Calculated properties

MgCdS2 (P-4m2), on the lattice of MgCdSe2
functional: SevenNet-0 (machine-learned potential)
arithmetic mean of the Voigt and Reuss shear moduli: 19.57 GPa
VRH-averaged elastic modulus E: 47.30 GPa
elastic modulus C11: 58.38 GPa
elastic modulus C12: 7.33 GPa
elastic modulus C13: 18.26 GPa
elastic modulus C33: 39.91 GPa

Cu2TlRbH4 (F-43m)
functional: PET-OMat-S (machine-learned potential)
arithmetic mean of the Voigt and Reuss shear moduli: 13.67 GPa
VRH-averaged elastic modulus E: 37.86 GPa
elastic modulus C11: 63.86 GPa
elastic modulus C12: 50.33 GPa
elastic modulus C44: 21.81 GPa
Poisson's ratio (Voigt–Reuss–Hill average): 0.385

AlPtCo5Mo (Amm2)
functional: MACE-MPA-0 (machine-learned potential)
arithmetic mean of the Voigt and Reuss shear moduli: 86.73 GPa
VRH-averaged elastic modulus E: 228.8 GPa
Poisson's ratio (Voigt–Reuss–Hill average): 0.319
longitudinal wave velocity of the polycrystalline aggregate: 5.601 km s⁻¹
transverse acoustic velocity vT in polycrystalline form: 2.887 km s⁻¹
Debye temperature (elastic): 417.8 K

CaNiSi2 (P63/mmc)
functional: PET-OMat-S (machine-learned potential)
arithmetic mean of the Voigt and Reuss shear moduli: 41.51 GPa
VRH-averaged elastic modulus E: 105.7 GPa
E − E(Cmcm): 24.83 meV per atom
Poisson's ratio (Voigt–Reuss–Hill average): 0.274
longitudinal wave velocity of the polycrystalline aggregate: 6.031 km s⁻¹
transverse acoustic velocity vT in polycrystalline form: 3.366 km s⁻¹

Pb2HgSe2Te (Cm)
functional: r2SCAN meta-GGA
arithmetic mean of the Voigt and Reuss shear moduli: 14.80 GPa
VRH-averaged elastic modulus E: 37.66 GPa
Poisson's ratio (Voigt–Reuss–Hill average): 0.272
longitudinal wave velocity of the polycrystalline aggregate: 2.433 km s⁻¹
transverse acoustic velocity vT in polycrystalline form: 1.361 km s⁻¹

Hg2MgSTe2 (I-4m2)
functional: PET-MAD-S 1.6 (machine-learned potential)
arithmetic mean of the Voigt and Reuss shear moduli: 9.69 GPa
VRH-averaged elastic modulus E: 26.96 GPa
elastic modulus C11: 62.22 GPa
elastic modulus C12: 23.98 GPa
elastic modulus C13: 37.23 GPa
elastic modulus C33: 49.75 GPa

ordered Mg0.75Hg0.25S0.75Se0.25 (Amm2)
functional: PET-OMat-S (machine-learned potential)
arithmetic mean of the Voigt and Reuss shear moduli: 17.46 GPa
VRH-averaged elastic modulus E: 46.96 GPa
Poisson's ratio (Voigt–Reuss–Hill average): 0.345
longitudinal wave velocity of the polycrystalline aggregate: 4.443 km s⁻¹
transverse acoustic velocity vT in polycrystalline form: 2.163 km s⁻¹
Debye temperature (elastic): 247.6 K

ordered TaW0.8Mo0.2 (P4/mmm)
functional: EAM (force field)
arithmetic mean of the Voigt and Reuss shear moduli: 99.68 GPa
VRH-averaged elastic modulus E: 262.3 GPa
elastic modulus C11: 343.7 GPa
elastic modulus C12: 183.7 GPa
elastic modulus C13: 184.1 GPa
elastic modulus C33: 344.4 GPa

ordered Si0.5Ge0.5 (P63mc)
functional: GFN1-xTB (tight binding)
arithmetic mean of the Voigt and Reuss shear moduli: 38.76 GPa
VRH-averaged elastic modulus E: 99.47 GPa
elastic modulus C11: 133.3 GPa
elastic modulus C12: 52.92 GPa
elastic modulus C13: 42.10 GPa
elastic modulus C33: 147.3 GPa

Rb2AsGeH (P21/m), on the lattice of Rb2AsSnH
functional: r2SCAN meta-GGA
arithmetic mean of the Voigt and Reuss shear moduli: 8.37 GPa
VRH-averaged elastic modulus E: 20.26 GPa
Poisson's ratio (Voigt–Reuss–Hill average): 0.209
longitudinal wave velocity of the polycrystalline aggregate: 2.615 km s⁻¹
transverse acoustic velocity vT in polycrystalline form: 1.585 km s⁻¹
Debye temperature (elastic): 164.5 K

Sn2NiPdLa2 (P-6m2)
functional: PET-OMat-S (machine-learned potential)
remark: doubtful: it relaxed to a cell whose proportions differ from the given one's by over 8%
arithmetic mean of the Voigt and Reuss shear moduli: 13.97 GPa
VRH-averaged elastic modulus E: 38.97 GPa
elastic modulus C11: 109.1 GPa
elastic modulus C12: 91.14 GPa
elastic modulus C13: 56.32 GPa
elastic modulus C33: 49.86 GPa

InRb2H5 (P4/mmm), on the lattice of K2InH5
functional: DFT (PBEsol)
arithmetic mean of the Voigt and Reuss shear moduli: 15.22 GPa
VRH-averaged elastic modulus E: 37.92 GPa
elastic modulus C11: 44.92 GPa
elastic modulus C12: 3.48 GPa
elastic modulus C13: 16.75 GPa

Zr4IrRh3As4 (P-43m)
functional: PET-OMAD-S+D3(BJ) (machine-learned potential)
arithmetic mean of the Voigt and Reuss shear moduli: 65.18 GPa
VRH-averaged elastic modulus E: 175.4 GPa
elastic modulus C11: 255.3 GPa
elastic modulus C12: 157.0 GPa
elastic modulus C44: 78.73 GPa
Poisson's ratio (Voigt–Reuss–Hill average): 0.346

Cd3SnSeTe3 (Amm2)
functional: PET-MAD-S 1.6 (machine-learned potential)
arithmetic mean of the Voigt and Reuss shear moduli: 12.33 GPa
VRH-averaged elastic modulus E: 32.95 GPa
Poisson's ratio (Voigt–Reuss–Hill average): 0.336
longitudinal wave velocity of the polycrystalline aggregate: 2.939 km s⁻¹
transverse acoustic velocity vT in polycrystalline form: 1.460 km s⁻¹
Debye temperature (elastic): 152.2 K

NiW2TiSi4 (Pm)
functional: PET-OMat-S (machine-learned potential)
remark: doubtful: it relaxed to a cell whose proportions differ from the given one's by over 8%
arithmetic mean of the Voigt and Reuss shear moduli: 61.62 GPa
VRH-averaged elastic modulus E: 166.5 GPa
Poisson's ratio (Voigt–Reuss–Hill average): 0.351
longitudinal wave velocity of the polycrystalline aggregate: 5.528 km s⁻¹
transverse acoustic velocity vT in polycrystalline form: 2.648 km s⁻¹
Debye temperature (elastic): 369.1 K

Ni12CoFe3 (P4/mmm)
functional: EAM (force field)
arithmetic mean of the Voigt and Reuss shear moduli: 72.53 GPa
VRH-averaged elastic modulus E: 189.7 GPa
elastic modulus C11: 211.5 GPa
elastic modulus C12: 141.1 GPa
elastic modulus C13: 141.4 GPa
elastic modulus C33: 210.8 GPa

HgPb2SeTe2 (I4/mmm)
functional: PET-OMat-S (machine-learned potential)
arithmetic mean of the Voigt and Reuss shear moduli: 16.98 GPa
VRH-averaged elastic modulus E: 43.37 GPa
elastic modulus C11: 44.15 GPa
elastic modulus C12: 27.81 GPa
elastic modulus C13: 15.24 GPa
elastic modulus C33: 93.70 GPa

ordered Ga0.375Al0.625P0.125As0.875 (R3m)
functional: MACE-MPA-0 (machine-learned potential)
arithmetic mean of the Voigt and Reuss shear moduli: 36.23 GPa
VRH-averaged elastic modulus E: 94.33 GPa
elastic modulus C11: 137.4 GPa
elastic modulus C12: 56.08 GPa
elastic modulus C13: 45.95 GPa
elastic modulus C33: 143.0 GPa

Rh3CoCa2 (R-3m)
functional: PET-OMat-S (machine-learned potential)
arithmetic mean of the Voigt and Reuss shear moduli: 44.17 GPa
VRH-averaged elastic modulus E: 116.5 GPa
elastic modulus C11: 181.0 GPa
elastic modulus C12: 72.19 GPa
elastic modulus C13: 69.54 GPa
elastic modulus C33: 176.7 GPa

Hg2Sr3P4 (C2/m), on the lattice of Sr3Zn2P4
functional: r2SCAN meta-GGA
arithmetic mean of the Voigt and Reuss shear moduli: 39.10 GPa
VRH-averaged elastic modulus E: 100.5 GPa
Poisson's ratio (Voigt–Reuss–Hill average): 0.285
longitudinal wave velocity of the polycrystalline aggregate: 4.526 km s⁻¹
transverse acoustic velocity vT in polycrystalline form: 2.483 km s⁻¹
Debye temperature (elastic): 290.1 K

B1 yttrium monosulphide
functional: PET-OMat-S (machine-learned potential)
arithmetic mean of the Voigt and Reuss shear moduli: 27.66 GPa
VRH-averaged elastic modulus E: 75.44 GPa
elastic modulus C11: 216.4 GPa
elastic modulus C12: 30.32 GPa
elastic modulus C44: 8.33 GPa
Poisson's ratio (Voigt–Reuss–Hill average): 0.364
measured: shear modulus = 48.9 GPa (from the elastic constants, on a single crystal), Young's modulus = 125.5 GPa (single crystal, isotropic average of ultrasonic single-crystal elastic constants), C11 = 250 GPa, C12 = 20 GPa, C44 = 30 GPa, Poisson's ratio = 0.284 (NaCl type, polycrystal)

Sn3In2Pd3 (R-3m)
functional: MACE-MPA-0 (machine-learned potential)
arithmetic mean of the Voigt and Reuss shear moduli: 17.69 GPa
VRH-averaged elastic modulus E: 48.93 GPa
elastic modulus C11: 77.07 GPa
elastic modulus C12: 54.44 GPa
elastic modulus C13: 67.05 GPa
elastic modulus C33: 128.9 GPa

Cr3Au (Cmmm)
functional: SevenNet-0 (machine-learned potential)
remark: not the ground state; doubtful: the cell is unstable against strain in DFT
arithmetic mean of the Voigt and Reuss shear moduli: 56.57 GPa
VRH-averaged elastic modulus E: 158.8 GPa
Poisson's ratio (Voigt–Reuss–Hill average): 0.404
longitudinal wave velocity of the polycrystalline aggregate: 5.601 km s⁻¹
transverse acoustic velocity vT in polycrystalline form: 2.251 km s⁻¹
Debye temperature (elastic): 321.8 K

PbNb3C (Cmcm)
functional: PET-OMat-S (machine-learned potential)
arithmetic mean of the Voigt and Reuss shear moduli: 54.69 GPa
VRH-averaged elastic modulus E: 145.3 GPa
Poisson's ratio (Voigt–Reuss–Hill average): 0.328
longitudinal wave velocity of the polycrystalline aggregate: 4.733 km s⁻¹
transverse acoustic velocity vT in polycrystalline form: 2.394 km s⁻¹
Debye temperature (elastic): 308.8 K

LuI3O9 (P21/c), on the lattice of EuI3O9
functional: DFT (PBEsol)
arithmetic mean of the Voigt and Reuss shear moduli: 27.07 GPa
VRH-averaged elastic modulus E: 60.42 GPa
Poisson's ratio (Voigt–Reuss–Hill average): 0.116
longitudinal wave velocity of the polycrystalline aggregate: 3.181 km s⁻¹
transverse acoustic velocity vT in polycrystalline form: 2.097 km s⁻¹

SrMoO4 (strontium molybdate(VI)) (I41/amd)
functional: DFT (PBEsol)
arithmetic mean of the Voigt and Reuss shear moduli: 21.98 GPa
VRH-averaged elastic modulus E: 59.37 GPa
elastic modulus C11: 125.2 GPa
elastic modulus C12: 23.79 GPa
elastic modulus C13: 37.93 GPa
measured: SrMoO4 (I41/a): shear modulus = 33 GPa, Young's modulus = 87 GPa

InZn2Y2 (P4/mbm)
functional: PET-OMAD-S (machine-learned potential)
arithmetic mean of the Voigt and Reuss shear moduli: 35.76 GPa
VRH-averaged elastic modulus E: 90.79 GPa
elastic modulus C11: 110.2 GPa
elastic modulus C12: 32.06 GPa
elastic modulus C13: 54.25 GPa
elastic modulus C33: 88.90 GPa

CdLi4N2 (C2/m)
functional: MACE-MPA-0 (machine-learned potential)
arithmetic mean of the Voigt and Reuss shear moduli: 37.25 GPa
VRH-averaged elastic modulus E: 93.18 GPa
elastic modulus C11: 108.0 GPa
elastic modulus C12: 27.62 GPa
elastic modulus C13: 26.44 GPa
elastic modulus C33: 204.6 GPa

VTi4Ge3 (I4/mcm)
functional: PET-OMAD-S (machine-learned potential)
arithmetic mean of the Voigt and Reuss shear moduli: 68.73 GPa
VRH-averaged elastic modulus E: 177.3 GPa
elastic modulus C11: 268.8 GPa
elastic modulus C12: 102.5 GPa
elastic modulus C13: 68.97 GPa
elastic modulus C33: 252.0 GPa

AgCaS2 (P4/mmm)
functional: SevenNet-l3i5 (machine-learned potential)
arithmetic mean of the Voigt and Reuss shear moduli: 25.71 GPa
VRH-averaged elastic modulus E: 68.77 GPa
elastic modulus C11: 110.2 GPa
elastic modulus C12: 69.19 GPa
elastic modulus C13: 34.21 GPa
elastic modulus C33: 138.6 GPa

Ni3Pt4Co2 (C2/m)
functional: PET-OMat-S (machine-learned potential)
arithmetic mean of the Voigt and Reuss shear moduli: 73.74 GPa
VRH-averaged elastic modulus E: 197.6 GPa
Poisson's ratio (Voigt–Reuss–Hill average): 0.340
longitudinal wave velocity of the polycrystalline aggregate: 4.503 km s⁻¹
transverse acoustic velocity vT in polycrystalline form: 2.218 km s⁻¹
Debye temperature (elastic): 313.5 K

Ca3Ag2Ga (P4/mmm)
functional: PET-OMat-S (machine-learned potential)
arithmetic mean of the Voigt and Reuss shear moduli: 19.92 GPa
VRH-averaged elastic modulus E: 50.61 GPa
elastic modulus C11: 56.92 GPa
elastic modulus C12: 24.96 GPa
elastic modulus C13: 27.72 GPa
elastic modulus C33: 56.33 GPa